Calculated properties

Calculations on lakargiite (CaZrO<sub>3</sub>) with hybrid DFT (HSE06) yield a formation energy per atom of -3.42 eV atom⁻¹. In the lab, CaZrO3 (Pnma) shows a formation enthalpy of -1767 kJ/mol (298 K, Kubaschewski's thermochemical tables).
Calculations on CdZn<sub>2</sub>S<sub>3</sub> (C222<sub>1</sub>, no. 20) with hybrid DFT (HSE06) yield a theoretical band-gap energy of 2.82 eV.
Calculations on Cu2GeTe2Se (Cmc21) with HSE06 with spin-orbit coupling where it matters, averaged at 300 K, over all directions yield an avg. m<sub>h</sub>* at the HSE06 level of 0.62 m0.
With DFT (r2SCAN), we obtain for Zr<sub>4</sub>MoZn<sub>3</sub> (Im-3m, no. 229) a compression modulus of 124 GPa.
With DFT (r2SCAN), we obtain for the (0001) surface of Hf2CBi (P63/mmc) (remark: on the Hf side of (0001), next to Hf) a r2SCAN activation energy for dissociation of adsorbed NH<sub>3</sub> of 0.43 eV, an adsorption energy ΔE<sub>ads</sub> of NH<sub>3</sub> dissociated into neighboring fragments, calculated with r2SCAN of -3.47 eV and a NH<sub>3</sub> dissociation TS energy (r2SCAN) of -0.663 eV.
With r²SCAN+rVV10, we obtain for ordered Sn<sub>0.25</sub>Si<sub>0.75</sub> (P-4m2, no. 115) a calculated density of 3.62 g/cm^3, an energy relative to competing phases of 122 meV per atom and a cohesive energy (E<sub>coh</sub>) of 4.36 eV atom⁻¹.
Calculations on Sr24ZrTi7O40 (I-4m2) with r²SCANh yield a V/N of 15.2 Å³/atom.
With r²SCAN+rVV10, we obtain for Li2BaAs (Pmmn) a modulus of elasticity in shear of 21 GPa and a Young's modulus of 52 GPa.
Calculations on Cd<sub>3</sub>BeTe<sub>4</sub> (P-43m, no. 215) with DFT (r2SCAN) yield a formation energy per atom of -0.51 eV atom⁻¹.
With DFT (r2SCAN), we obtain for the L12 TiPd<sub>3</sub>(221) surface (Pm-3m, no. 221) a surface energy σ of 1.95 J/m².
With HSE06+D3, we obtain for CdGa2Se2S2 (C2) a net spin moment of 0.00 μ_B/atom.
Calculations on YGaN<sub>2</sub> (Pmc2<sub>1</sub>, no. 26) with hybrid DFT (HSE06) yield a minimum vertical separation between the two lowest conduction bands near the CBM (HSE06, up to 5 eV) of 2.09 eV.
With hybrid DFT (HSE06), we obtain for SrGa<sub>2</sub>O(BO<sub>3</sub>)<sub>2</sub> (R-3c, no. 167) a formation energy per atom of -2.45 eV atom⁻¹.
With DFT (r2SCAN), we obtain for the Ba<sub>7</sub>Al<sub>4</sub>Ge<sub>9</sub>(111) surface (Fmm2, no. 42) a surface energy σ of 0.59 J/m².
Calculations on MgZn3Se4 (I-42m) with hybrid DFT (HSE06) yield a valence band complexity factor N<sub>v</sub>*K* from HSE06 of 1.9, a m<sub>h</sub>* in the lightest direction (HSE06) of 0.77 m0, a m<sub>h</sub>* in the heaviest direction (HSE06) of 0.78 m0, a minimum same-k energy spacing between the topmost valence band and the next near the valence band maximum in HSE06 of 0.00 eV, an assured N<sub>v</sub>*K* for holes (HSE06) of 1.9 and an assured hole density-of-states effective mass (HSE06) of 1.19 m0.
With r²SCANh, we obtain for Be<sub>8</sub>Ge<sub>7</sub>CAs<sub>4</sub>P<sub>12</sub> (P1, no. 1) a theoretical E<sub>g</sub> (with SOC) of 1.47 eV, a calculated density of 3.81 g/cm^3 and an energy relative to competing phases of 87 meV per atom.